Computed values

* hexagonal magnesium scandium boride (MgSc$_{3}$B$_{8}$) (space group P6/mmm): PET-OMAD-S (machine-learned potential) arithmetic mean of the Voigt and Reuss shear moduli 168.7 GPa, E$_{VRH}$ 379.3 GPa, C11 458.6 GPa, C12 54.14 GPa, C13 44.37 GPa, C33 330.7 GPa
* rock-salt magnesium selenide (space group Fm-3m), +5.4% shear strain between [110] and [001]: GW (G₀W₀@PBE) computed band-gap energy 2.59 eV; vs experimental value: unstrained MgSe (zinc blende, F-43m): band gap = 4.05 eV (300 K)
* rhombohedral titanium molybdenum nitride (TiMoN) (space group R3m): DFT-PBEsol density ρ 7.316 g cm⁻³, mean NN distance 2.066 Å, a-axis length 2.963 Å, lattice parameter c 14.14 Å, ⟨d$_{NN}$⟩ (Ti site, 3-fold coordination) 2.052 Å
* WC-type niobium mononitride (space group P-6m2): DFT-PBEsol N(E) within ~0.2 eV of E$_{F}$ 0.118 states/eV per atom, orientationally averaged unscreened plasma frequency 1.653 eV, basal-plane Drude plasma energy ħω_p 1.764 eV, orientationally averaged ρλ figure of merit 57.04 10⁻¹⁶ Ω m², in-plane ρ$_{0}$ × λ (⊥ c) 51.01 10⁻¹⁶ Ω m², out-of-plane (c-axis) ρλ product 74.72 10⁻¹⁶ Ω m²; vs experimental value: NbN (Fm-3m): plasma energy = 9.15 eV (film, Drude-Lorentz fit to a published dielectric function), plasma energy = 8.89 eV (film, Drude-Lorentz fit to a published dielectric function)
* orthorhombic strontium palladium oxide (Sr$_{2}$PdO$_{3}$) (space group Immm): DFT-PBEsol V/N 14.8 Å^3/atom; vs experimental value: volume = 15.05 Å³/atom (diffraction)
* rock-salt NaCl (space group Fm-3m): DFT-PBEsol (remark: without LO-TO splitting) top zone-centre optical mode 171 cm⁻¹; vs experimental value: NaCl (Fm-3m): highest zone-centre phonon = 164 cm⁻¹ (film, far-infrared transmission)
* tetragonal niobium tantalum vanadium carbide (NbTa$_{2}$VC$_{4}$) (space group P4/mmm): DFT-r2SCAN ΔH$_{f}$ -0.65 eV atom⁻¹
* c-boron nitride, -3% biaxial strain in the (001) plane: PBE+D3(BJ) (remark: without LO-TO splitting) top zone-centre optical mode 1113 cm⁻¹; vs experimental value: unstrained BN (zinc blende, F-43m): highest zone-centre phonon = 1055 cm⁻¹ (UV Raman)
* trigonal AlCaHSi (space group P3m1), -3% biaxial strain in the (0001) plane, other dimensions held: DFT (LDA) (remark: doubtful: the gap is so narrow that the bands may be inverted) directionally averaged hole effective mass (harmonic mean) 0.246 m_e
* rutile rhodium dioxide: DFT-r2SCAN N(E) within ~0.2 eV of E$_{F}$ 0.613 states/eV per atom, orientationally averaged unscreened plasma frequency 3.699 eV, basal-plane Drude plasma energy ħω_p 3.879 eV, ħω_p,c 3.308 eV, orientationally averaged ρλ figure of merit 11.09 10⁻¹⁶ Ω m², in-plane ρ$_{0}$ × λ (⊥ c) 10.60 10⁻¹⁶ Ω m²
* AuLi (space group P63/mmc): DFT-r2SCAN lowest q = 0 optical phonon frequency ν$_{opt}$ (minus sign if imaginary) 79.33 cm⁻¹
* anti-CdI2-type tantalum hemicarbide, at 3 GPa: DFT-PBEsol N(E) within ~0.2 eV of E$_{F}$ 0.230 states/eV per atom, average v$_{F}$ 4.419 10⁵ m/s, orientationally averaged unscreened plasma frequency 3.625 eV, basal-plane Drude plasma energy ħω_p 3.500 eV, orientationally averaged ρλ figure of merit 22.45 10⁻¹⁶ Ω m², in-plane ρ$_{0}$ × λ (⊥ c) 24.04 10⁻¹⁶ Ω m²
* B1 lithium chloride, +3.6% biaxial strain in the (001) plane: HSE06@PBE computed band-gap energy 7.52 eV; vs experimental value: unstrained LiCl (rock salt, Fm-3m): band gap = 9.4 eV (mostly low-temperature values)
* zinc-blende aluminium phosphide: DFT-PBEsol polycrystalline Poisson's ratio ν (Hill average) 0.275, longitudinal sound velocity v$_{l}$ (polycrystalline) 7.936 km s⁻¹, polycrystalline shear wave velocity 4.421 km s⁻¹, θ$_{D}$ from elastic constants 536.2 K; vs experimental value: Debye temperature = 687 K (300 K)
* PtCu3 (space group Pm-3m): DFT-PBEsol (remark: doubtful) N(E) within ~0.2 eV of E$_{F}$ 0.463 states/eV per atom, average v$_{F}$ 5.171 10⁵ m/s
* tetragonal BiCa$_{2}$NSr (space group P4/mmm): PBE0 computed band-gap energy 1.44 eV